Simulation summary

## AuCu2 (space group P-3m1), -1% uniaxial strain along [0001]
EAM (force field) results
remark: without LO-TO splitting
top optical phonon: 264 cm-1

## rhodium(III) sulfide (space group R-3c), at 6 GPa
vdW-DF results
remark: without LO-TO splitting
top optical phonon: 424 cm-1

## MoZrTaSe6, sheet
WC results
density of states within about 0.2 eV of the Fermi level: 0.520 states/eV per atom
largest spin moment on one atom: 0.755 μB

## 2H-tin disulfide
vdW-DF-cx results
calculated band gap: 0.89 eV
lab value: band gap = 2.48 eV (2H polytype, hexagonal layered, single crystal, 0 K, FTIR optical absorption)

## ZrSnS4 (space group I-4)
DFT-LDA results
mean electron mass: 0.67 m_e

## ScGaN2 (space group P4/mmm), +1.6% uniaxial strain along [110]
DFT (PBE) results
mean transverse strain: -0.427 %

## antiperovskite Ca3AuN
PBEsol+D3(BJ) results
volume: 20.8 Å³/atom
lab value: volume = 22.42 Å³/atom (diffraction)

## rubidium cadmium fluoride (space group Pm-3m)
GW (G₀W₀@PBE) results
calculated band gap: 5.96 eV

## MnPtNi6 (space group Fm-3m)
PET-OMat-S (machine-learned potential) results
volume: 11.7 Å³/atom

## Ga3AlN4 (space group Pm), at 4 GPa
DFT (PBEsol) results
hole mass (harmonic mean over directions): 0.586 m_e

## Mn2Co4GaPb (space group R-3m)
MACE-MPA-0 (machine-learned potential) results
shear modulus (Hill average): 69.93 GPa
Young's modulus (Hill average): 182.7 GPa
elastic constant C11: 286.0 GPa
elastic constant C12: 103.9 GPa
elastic constant C13: 90.06 GPa
elastic constant C33: 275.3 GPa

## L10 FePd (space group P4/mmm)
r2SCAN meta-GGA results
density of states within about 0.2 eV of the Fermi level: 0.580 states/eV per atom
mean Fermi velocity: 5.480 10⁵ m/s
spin polarisation near the Fermi level: -54.59 %
largest spin moment on one atom: 3.160 μB
lab value: ordered moment = 3.01 μB (for Fe, extrapolated from room temperature to 0 K, by neutron diffraction)

## Cu2ZrP2 (space group P-3m1), +2.4% uniaxial strain along [0001]
DFT-LDA results
density of states within about 0.2 eV of the Fermi level: 0.153 states/eV per atom
energy relative to the unstrained cell: 5.300 meV/atom
uniaxial stress, positive in tension: 4.709 GPa

## SnPtS4 (space group P3m1), -0.8% uniaxial strain along [11-20]
PBE+D3(BJ) results
volume: 20.4 Å³/atom

## NbTi3Si4 (space group Pmmm)
r2SCAN+D3(BJ) results
energy of formation: -0.54 eV/atom

## MgCdCo2O4 (space group R3m)
DFT (PBEsol) results
density: 5.375 g/cm³
mean distance to the nearest neighbour: 1.961 Å
lattice constant a: 3.247 Å
lattice constant c: 32.33 Å
mean distance from the Co site to its 4 nearest neighbours: 1.939 Å

## CuAl (space group Pm-3m), on the lattice of NiAl
DFT (PBE) results
density of states within about 0.2 eV of the Fermi level: 0.289 states/eV per atom
mean Fermi velocity: 8.775 10⁵ m/s
elastic constant C12: 190.6 GPa
elastic constant C44: 79.48 GPa

## MnCoPd3Pt3 (space group Pmm2), +6.75% shear strain between [010] and [100]
MACE-MPA-0 (machine-learned potential) results
energy relative to the unstrained cell: 22.65 meV/atom
shear stress: 7.191 GPa

## Sr2HfZrO6 (space group P2_1/c)
r2SCAN meta-GGA results
lattice constant a: 8.188 Å
lattice constant b: 5.780 Å
lattice constant c: 5.809 Å
density: 6.534 g/cm³
mean distance to the nearest neighbour: 2.173 Å
β of the conventional cell: 90.04 °

## GaAl3AsSb3 (space group Cm), +2% biaxial strain in the (100) plane, other dimensions held
GLLB-SC results
hole mass (harmonic mean over directions): 0.153 m_e

## Ni3Fe (space group R-3m), +1% biaxial strain in the (11-20) plane
r2SCAN meta-GGA results
net moment: 1.22 μB/atom
lab value: unstrained Ni3Fe (Cu3Au type, Pm-3m): saturation moment per atom = 1.2 μB (0 K, ordered state)

## D019 Ti3In
rev-vdW-DF2 results
remark: doubtful
density of states within about 0.2 eV of the Fermi level: 0.854 states/eV per atom

## Gd2CoNi2Si6 (space group P2/m)
PBE+U results
net moment: 0.00 μB/atom

## MgZnO2 (space group Cm), +4.5% shear strain between [100] and [010]
DFT (PBE) results
energy relative to the unstrained cell: 3.357 meV/atom
shear stress: 1.946 GPa

## SnSiGe2 (space group P-4m2)
PBE+D3(BJ) results
volume: 24.9 Å³/atom

## GaAlAsSb (space group P3m1)
PET-OMAD-S (machine-learned potential) results
elastic constant C44: 25.39 GPa

## θ-alumina, +2% uniaxial strain along [001], other dimensions held
DFT (PBEsol) results
mean electron mass: 0.37 m_e

## Pd (space group Fm-3m)
DFT (PBE) results
volume: 15.4 Å³/atom
lab value: volume = 14.75 Å³/atom (diffraction)

## MgVPBr (space group Pmm2)
DFT (PBEsol) results
density of states within about 0.2 eV of the Fermi level: 0.669 states/eV per atom
mean Fermi velocity: 2.176 10⁵ m/s
spin polarisation near the Fermi level: 93.53 %
largest spin moment on one atom: 2.448 μB

## indium (space group I4/mmm)
DFT (PBE) results
energy relative to the R-3m structure: -9.56 meV/atom

## In3ScAl2N6 (space group P31m), -0.8% uniaxial strain along [11-20]
HSEsol results
calculated band gap: 2.20 eV

## yttrium nickel borocarbide (space group I4/mmm)
DFT (PBE) results
energy of formation: -0.54 eV/atom